| compound | space group | case | functional | remark | result | observed |
|---|---|---|---|---|---|---|
| hcp Sn | P63/mmc | - | HSE06 | doubtful | mean Fermi velocity ⟨v_F⟩ 14.70 10⁵ m/s | - |
| tetragonal ordered ZnSe0.125Te0.875 | P-42m | - | r²SCAN | - | m_h* (harmonic average over directions) 0.232 m₀ | - |
| rhombohedral magnesium metasilicate (MgSiO3) | R3c | at 1.5 GPa | revTPSS | - | cell volume per atom 8.4 A^3/atom | MgSiO3 (Pbca) at ambient pressure: volume = 10.39 Å³/atom (diffraction) |
| tetragonal Pt2NiGa | P4/mmm | strained +6.75% in shear between [001] and [100] | r²SCAN | - | electronic DOS in a window of about ±0.2 eV centered on the Fermi energy 0.470 states/eV per atom; mean Fermi velocity ⟨v_F⟩ 3.662 10⁵ m/s; spin polarization around the Fermi energy -51.53 %; largest atomic spin magnetic moment 0.712 Bohr magnetons; elastic strain energy 19.88 meV atom⁻¹; shearing stress (τ) 6.883 GPa | - |
| cubic ScTiW4 | F-43m | - | LDA | - | electronic DOS in a window of about ±0.2 eV centered on the Fermi energy 0.678 states/eV per atom | - |
| tetragonal VPd2Ag | P4/mmm | - | r2SCAN+rVV10 | - | formation energy from the elements -0.17 eV/atom | - |
| trigonal LiLaTe2 | P3m1 | - | GGA-PBEsol | - | electron band mass 0.76 m₀ | - |
| tetragonal VWMo2Si8 | P4/mmm | - | GGA-PBEsol | - | cell volume per atom 13.1 A^3/atom | - |
| α′-Ag3In | Pm-3m | under uniaxial strain of -1% in the [111] direction | AM05 | - | electronic DOS in a window of about ±0.2 eV centered on the Fermi energy 0.294 states/eV per atom; mean Fermi velocity ⟨v_F⟩ 12.23 10⁵ m/s | - |
| rhombohedral ordered GeS0.4Se0.4Te0.2 | R3m | - | r²SCAN | - | formation energy from the elements -0.13 eV/atom | - |
| cubic Ge2SiN4 | Fd-3m | +1% equibiaxial strain in (111) | r²SCAN | - | lowest zone-center optical phonon frequency (negative if imaginary) 145.5 1/cm; average lattice thermal conductivity at 300 K 44.13 W/(m K); lattice thermal conductivity perpendicular to the c axis at 300 K 43.58 W/(m K); lattice thermal conductivity parallel to c (300 K) 45.22 W/(m K); average lattice thermal conductivity of the isotopically pure crystal at 300 K 46.75 W/(m K) | - |
| triclinic ordered Sn0.75Ge0.25O | P1 | - | r2SCAN+rVV10 | - | mean Sn–neighbor distance (3 nearest neighbors) 2.124 angstrom | - |
| CdZnSSe | R3m | -3% uniaxial strain along [0001] | PBEsol on HSE06 bands + SOC | - | directionally averaged electron mobility at 300 K 457.2 cm²/Vs; μ_e along the stress axis at 300 K 461.9 cm²/Vs; mean electron mobility transverse to the applied stress at 300 K 454.9 cm²/Vs; hole mobility μ_h at 300 K (averaged over directions) 63.78 cm²/Vs; longitudinal hole mobility μ_h (along the stress, T = 300 K) 21.41 cm²/Vs; 300 K mobility of holes averaged over directions perpendicular to the stress 84.97 cm²/Vs | - |
| C7Ge4Si | P3m1 | - | HSE06 | - | electronic DOS in a window of about ±0.4 eV centered on the Fermi energy 0.084 states/eV per atom | - |
| cubic Y2PdAg | Fm-3m | - | vdW-DF2 | - | cell volume per atom 24.4 A^3/atom | - |
| rhombohedral ordered Sr0.5Ca0.5S0.5Se0.5 | R3m | - | r²SCAN | - | unit-cell parameter a 4.236 angstrom; lattice parameter c 20.79 angstrom; density ρ 3.680 g/cm^3; avg. NN distance r_NN 2.956 angstrom | - |